With PBEsol, we obtain for antiperovskite AlSc3N a compression modulus of 117 GPa.
With r²SCAN, we obtain for WCrO6 (space group Pmm2) (on the lattice of WMoO6) (remark: doubtful) a computed bandgap energy of 0.00 eV.
With PBEsol, we obtain for a 2D slab of TiHf2S6 (ε_biax = +1% in plane) an electron affinity (EA) of 5.59 eV.
With PBE, we obtain for CoNiGeSi (space group Pm) (-2.4% uniaxial strain along [100]) a volume of 12.7 Å³ per atom.
With PBEsol, we obtain for a 2D slab of PtZrSe2Te2 (ε_biax = +1.5% in plane) a m_e* of 0.46 mₑ.
Calculations on Tl2ClI (space group Amm2, no. 38) (-1.6% biaxial strain parallel to (001)) with optB88-vdW yield a volume of 35.8 Å³ per atom.
With SevenNet-l3i5 (machine-learned potential), we obtain for GaMn3Li2O8 (space group R-3m, no. 166) (16 GPa) a volume of 9.4 Å³ per atom.
Calculations on Sr2InSbO6 (space group P4/mmm) with MACE-MPA-0+D3(BJ) (machine-learned potential) (remark: without LO-TO splitting) yield a highest phonon wavenumber at q = 0 (without LO–TO splitting) of 733 cm^-1.
Calculations on Ti2CaBaO6 (space group Amm2, no. 38) (-1.5% biaxial strain parallel to (001)) with PBE yield a volume of 12.4 Å³ per atom.
With PBE+D3(BJ), we obtain for SnTaSe4 (space group P-3m1, no. 164) a lowest q = 0 optical phonon frequency ν_opt (minus sign if imaginary) of 26.33 cm^-1.
With r²SCAN, we obtain for ZnCdTe2 (space group Cm, no. 8) (+1.5% biaxial strain parallel to (001)) a unit-cell parameter a of 16.82 Å, a unit cell dimension b of 4.525 Å, a length of lattice vector c of 7.715 Å, a crystal density of 5.567 g cm⁻³, an average nearest-neighbor distance ⟨d_NN⟩ of 2.711 Å and a distance from cadmium to the closest atom in its first coordination shell of 2.819 Å.
In experiments on GeTe (R3m), the shear modulus is 20 GPa (resonant ultrasound spectroscopy at room temperature), the Young's modulus is 50.9 GPa (resonant ultrasound spectroscopy at room temperature), the Poisson's ratio is 0.27 (resonant ultrasound spectroscopy at room temperature), the longitudinal speed of sound is 2.98 km/s (polycrystal, 300 K, resonant ultrasound) and the transverse speed of sound is 1.8 km/s (polycrystal, resonant ultrasound spectroscopy). Calculations on germanium telluride (GeTe) (space group P6_3/mmc, no. 194) with PBE yield a Voigt–Reuss–Hill shear modulus of 29.12 GPa, a polycrystalline Young's modulus (Hill) of 72.52 GPa, a relative energy vs. the R3m polymorph of 70.22 meV per atom, a Poisson's ratio (Hill) of 0.245, a polycrystalline longitudinal sound velocity of 3.775 km/s and a polycrystalline shear wave velocity of 2.193 km/s.
With MACE-MPA-0 (machine-learned potential), we obtain for NbGaPb2O6 (space group Amm2, no. 38) a volume of 13.6 Å³ per atom.
With MEAM (force field), we obtain for NiCoFe2 (space group P4/mmm, no. 123) (-0.5% biaxial strain parallel to (100)) a volume of 11.5 Å³ per atom.
Calculations on Pd4SiGe3 (space group Pm, no. 6) (5 GPa) with TPSS yield a D(E) averaged from about 0.2 eV below to about 0.2 eV above E_F of 0.246 states/eV per atom.
Calculations on NiCs2O2 (space group I4/mmm, no. 139) (under biaxial strain of -2.4% in the (001) plane, other dimensions fixed) with PBEsol yield an average nearest-neighbor distance ⟨d_NN⟩ of 2.213 Å, a distance from cesium to the closest atom in its first coordination shell of 3.014 Å and a distance from Cs to its farthest first-shell neighbor of 3.021 Å.